DFT results

Q: What does hybrid DFT (HSE06) give for Rb2InSbO3 in R3m?
A: The formation energy is -1.35 eV per atom.

Q: What does DFT (r2SCAN) give for Ti3CO in R3m?
A: The formation energy is -1.59 eV per atom.

Task: estimate the r2SCAN+rVV10 result for MgSn2B2O6 in P-3.
Answer: formation energy -2.31 eV per atom

Task: estimate the r2SCAN+rVV10 result for stillwellite-type SrBPO5.
Answer: formation energy -2.96 eV per atom

Task: estimate the rev-vdW-DF2 result for SnTlBrF2 in Amm2.
Answer: formation energy -1.63 eV per atom

Q: What does DFT (r2SCAN) give for ZnAg2SiS4 in Pc?
A: The formation energy is -0.61 eV per atom.

Q: What does r2SCAN+rVV10 give for CoSr2LiH6 in Fm-3m?
A: The formation energy is -0.58 eV per atom.

Q: What does DFT (LDA) give for In2Nb3Hf2Lu in P4/mmm?
A: The formation energy is -0.18 eV per atom.

Task: estimate the DFT (r2SCAN) result for BaCl2 in P-62m.
Answer: formation energy -2.94 eV per atom
Experimentally, BaCl2 (Pnma) has a formation enthalpy of -858.5 kJ/mol (298 K, experimental value from the JANAF tables).

Task: estimate the DFT (r2SCAN) result for BaPtAs2 in Cmcm.
Answer: formation energy -0.97 eV per atom

Q: What does DFT-PBEsol give for AlNaCs2Cl6 in Fm-3m?
A: The formation energy is -1.90 eV per atom.

Task: estimate the DFT-PBEsol result for InNbTi2 in Fm-3m.
Answer: formation energy -0.13 eV per atom

Q: What does DFT (r2SCAN) give for BeLi2O2 in P-3m1?
A: The formation energy is -2.00 eV per atom.

Q: What does DFT (r2SCAN) give for CoScBC in P4/nmm?
A: The formation energy is -0.49 eV per atom.

Q: What does DFT (LDA) give for Li3Zn in P-3m1?
A: The formation energy is -0.04 eV per atom.

Q: What does DFT (r2SCAN) give for Cs2Nb3TcO12 in R3m (no spin)?
A: The formation energy is -2.48 eV per atom.

Q: What does DFT (r2SCAN) give for Hf3GeO8 in I-42m?
A: The formation energy is -3.30 eV per atom.

Q: What does DFT-PBEsol give for NiCo2LaB2 in Cmmm?
A: The formation energy is -0.42 eV per atom.

Task: estimate the DFT (r2SCAN) result for CaPdGe in Pnma.
Answer: formation energy -0.81 eV per atom

Task: estimate the hybrid DFT (HSE06) result for ZnGeN2 in I-42d.
Answer: formation energy -0.25 eV per atom

Q: What does DFT (r2SCAN) give for Zn4NaSb3 in P63/mmc?
A: The formation energy is -0.19 eV per atom.

Q: What does r2SCAN+U+rVV10 give for CrInO3 in R-3?
A: The formation energy is -2.12 eV per atom.

Task: estimate the DFT (r2SCAN) result for stillwellite-type BaBPO5.
Answer: formation energy -2.91 eV per atom

Q: What does r2SCAN+U give for NiF3 in R-3?
A: The formation energy is -1.85 eV per atom.